Computed values

At the r²SCAN level, Cr$_6$Cu$_2$CN [Fm-3m] shows a volume of 10.8 Å³ per atom.

According to MACE-MPA-0 (machine-learned potential), IrFe [R-3m] has a volume of 13.4 Å³ per atom.

At the GFN1-xTB (tight binding) level, BiSe [P63/mmc] shows a volume of 24.5 Å³ per atom. When BiSe (Fm-3m) is measured, the volume is 26.87 Å³/atom (diffraction).

According to r²SCAN, trizinc diarsenide (Zn$_3$As$_2$) [Pn-3m] has a volume of 20.1 Å³ per atom. In the lab, it shows a volume of 19.61 Å³/atom (diffraction).

At the r²SCAN level, TiMoN2 [Cc] (-1.5% biaxial strain in the (100) plane) shows a volume of 9.8 Å³ per atom.

According to PBE+U, Cs$_2$NiP$_2$O$_7$ [Cc] has a volume of 19.7 Å³ per atom.

At the revTPSS level, Ca2Ta2O7 [Fd-3m] shows a volume of 13.1 Å³ per atom. Experiment gives Ca2Ta2O7 (Fd-3m) a volume of 12.67 Å³/atom (diffraction).

At the GGA-PBE level, Pb$_3$C$_2$Ge [C222$_1$] shows a volume of 23.1 Å³ per atom.

According to MACE-MPA-0 (machine-learned potential), rutile germanium oxide (biaxial ε$_∥$ = +0.8%, (001) plane) has a volume of 9.8 Å³ per atom. Measurements on unstrained GeO2 (P42/mnm) find a volume of 9.21 Å³/atom (diffraction).

According to PET-OMAD-S+D3(BJ) (machine-learned potential), BiCu$_3$S$_3$ [R-3] (biaxial ε$_∥$ = +1.6%, (0001) plane) has a volume of 17.4 Å³ per atom. In experiments on unstrained BiCu3S3 (P212121), the volume is 19.26 Å³/atom (diffraction).

At the GGA-PBEsol level, YBa$_2$NbO$_6$ [P4/mmm] shows a volume of 15.0 Å³ per atom. Experimentally, YBa2NbO6 (Fm-3m) has a volume of 14.99 Å³/atom (diffraction).

According to PBE+U, RbTl$_2$CrF$_6$ [Fm-3m] has a volume of 19.5 Å³ per atom.